Within HSE06 hybrid DFT, the ordered PbS0.5Te0.5(11-20) surface [R-3m] (8.7 Å film) is found to have an ionization energy of 5.1 eV.
Within DFT (PBEsol), a thin film exposing the (110) face of BeOs2Si (about 8 Å thick (on the ordered crystal's own axes), with Cd for the outermost Be) is found to have a calculated band gap of 0.0 eV.
The (010) surface of BaNCSCl [P21/m] (6.9 Å film) was studied in DFT (PBE), where its electron affinity equals 1.4 eV.
Experimentally, bulk Cs2PtBr6 (Fm-3m) has an optical gap of 1.88 eV (powder). the vacancy-ordered double perovskite Cs2PtBr6(110) surface (3.8 Å film) was studied in DFT (PBEsol), where its calculated band gap equals 1.8 eV.